First-principles data

Crystal, Space group, Case, Theory, Remark, Result, measured
titanium(II) oxide, P6_3/mmc, -, DFT (PBEsol), -, density of states within about 0.2 eV of the Fermi energy 0.400 states/eV per atom, -
Au3Ag3Sn2, Amm2, -, DFT (PBEsol), doubtful, density of states within about 0.2 eV of the Fermi energy 0.310 states/eV per atom, -
L12 Fe3Ge, -, -1.5% uniaxial strain parallel to [110], DFT (PBEsol), -, density of states within about 0.2 eV of the Fermi energy 0.762 states/eV per atom; mean Fermi speed 2.375 10⁵ m/s; near-EF spin polarization -62.17 %; highest spin magnetic moment among all atomic sites 2.120 μ_B; E_strained − E_unstrained 1.831 meV/atom; uniaxial normal stress (compression negative) -3.403 GPa, "unstrained Fe3Ge (Pm-3m): ordered moment = 2.2 μB (for Fe, by magnetisation measurements)"
niobium(III) nitride, Fm-3m, constrained to the HfN lattice, DFT-LDA, -, density of states within about 0.2 eV of the Fermi energy 0.528 states/eV per atom, -
TaMoSe4, -, "sheet, +2.4% biaxial strain in its plane", DFT (PBEsol), -, density of states within about 0.2 eV of the Fermi energy 0.526 states/eV per atom; E_strained − E_unstrained 13.24 meV/atom; mean normal membrane stress (tension positive) 2.831 N/m, -
Sr2NbZrO6, P4/mmm, -, DFT (PBEsol), -, density of states within about 0.2 eV of the Fermi energy 0.238 states/eV per atom, -
rock-salt titanium(III) nitride, Fm-3m, -, r2SCAN meta-GGA, -, density of states within about 0.2 eV of the Fermi energy 0.409 states/eV per atom; mean Fermi speed 7.267 10⁵ m/s; Hill-averaged shear modulus GH 202.8 GPa; Hill-averaged Young's modulus 495.6 GPa; C11 621.4 GPa; C12 135.3 GPa, "shear modulus = 192 GPa (cubic), Young's modulus = 350 GPa, C11 = 625 GPa (cubic), C12 = 165 GPa (cubic)"
GdScTe2, R-3m, -0.8% uniaxial strain parallel to [1-100], DFT (PBEsol), doubtful, density of states within about 0.2 eV of the Fermi energy 1.026 states/eV per atom; near-EF spin polarization -45.36 %, -
HfTaReZn, F-43m, -, DFT (PBEsol), doubtful, density of states within about 0.2 eV of the Fermi energy 0.283 states/eV per atom, -
TaSTe, P-6m2, -, DFT (PBE), -, density of states within about 0.2 eV of the Fermi energy 1.097 states/eV per atom, -
ordered Zr0.5Ti0.5N, R-3m, -, DFT (PBEsol), -, density of states within about 0.2 eV of the Fermi energy 0.385 states/eV per atom; mean Fermi speed 6.932 10⁵ m/s, -
Mo3TlN, Pm-3m, -, r2SCAN meta-GGA, -, density of states within about 0.2 eV of the Fermi energy 0.577 states/eV per atom; Hill-averaged shear modulus GH 123.5 GPa; Hill-averaged Young's modulus 317.2 GPa; C11 467.6 GPa; C12 133.1 GPa; C44 100.7 GPa, -
CdFeO2, P4/mmm, -, DFT (PBEsol), -, density of states within about 0.2 eV of the Fermi energy 0.501 states/eV per atom; mean Fermi speed 3.608 10⁵ m/s; near-EF spin polarization -63.84 %; highest spin magnetic moment among all atomic sites 2.705 μ_B, -
InTe, Fm-3m, -, DFT-LDA, -, density of states within about 0.2 eV of the Fermi energy 0.440 states/eV per atom; mean Fermi speed 10.54 10⁵ m/s, -
Ta3Ru2, P4/mmm, at p = 3 GPa, DFT (PBE), -, density of states within about 0.2 eV of the Fermi energy 0.937 states/eV per atom, -
VReS4, P-6m2, -, DFT-LDA, -, density of states within about 0.2 eV of the Fermi energy 0.935 states/eV per atom, -